Calculated properties

TaNbN2 (Imm2) by r2SCAN+SOC (remark: doubtful: it includes the strain energy of another functional's geometry) → formation enthalpy -1.33 eV atom⁻¹
NiAg2Cu3 (C2/m), (100) surface, 15.9 Å film by DFT (r2SCAN) → work function 4.31 eV
monoclinic silica (C2), neutral missing silicon atom (V_Si) (site 1 of 3), 24-atom cell by PBE0@PBE → calculated largest gap near EF 3.445 eV, calculated energy separation between the highest filled and lowest empty states 2.893 eV, M_tot per cell 4 μB, maximum site-projected spin moment 0.599 μB [measured: undoped SiO2 (phase not stated): band gap = 9.0 eV (300 K)]
TaW2 (Fmmm), (001) surface, 20.2 Å film by DFT (LDA) → mean density of states in a window of roughly ±0.2 eV centred on EF 0.550 states/eV per atom
AgCuIn2S4 (I-4), (100) surface, 5.6 Å film by DFT (r2SCAN) → electron affinity χ 4.17 eV
cubic Cr2MgSe4 (Fd-3m) by LAK → maximum site-projected spin moment 3.183 μB
sphalerite (zinc sulfide), (110) facet, 15.2 Å film by r2SCAN+D3(BJ) → ionisation energy 6.31 eV [measured: ionisation energy = 7.5 eV ((110) face, photoemission)]
orthorhombic ordered WS1.5Se0.5 (Pmn2_1), substitutional bismuth impurity at the selenium site (Bi_Se), 1 in 4 by PBE0 (remark: doubtful) → M_tot per cell 0.000 μB, maximum site-projected spin moment 0.000 μB
Al5P2As3 (R3m) by MACE-MPA-0+D3(BJ) (machine-learned potential) → K0 93 GPa
rhombohedral ordered Sn0.75Si0.25 (11-20) (R3m), 4.5 Å film, hydrogen-capped by DFT (PBE) → electron affinity χ 3.45 eV
tetragonal BiZnMgSbN4 (I-4m2) by MACE-MPA-0 (machine-learned potential) → C44 60.07 GPa, maximum phonon frequency at Γ (simulation cell) 426.3 1/cm
monoclinic HfGeZrTiO8 (Pm) by DFT (r2SCAN) → mh* (harmonic average over directions) 1.828 m₀
rhombohedral InNaSe2 (R-3m), substitutional titanium impurity at the indium site (Ti_In), 14.3% Ti by WC → calculated largest gap near EF 0.818 eV, calculated energy separation between the highest filled and lowest empty states 0.000 eV
tetragonal Ni2LaGe2 (I4/mmm) by DFT (PBE) → mean density of states in a window of roughly ±0.2 eV centred on EF 0.778 states/eV per atom
InCl (Cmcm), neutral H interstitial, 24-atom cell, In-rich by PET-OMat-S (machine-learned potential) → ΔEf 1.43 eV
Ti2STe3, sheet by WC → calculated electronic band gap 0.00 eV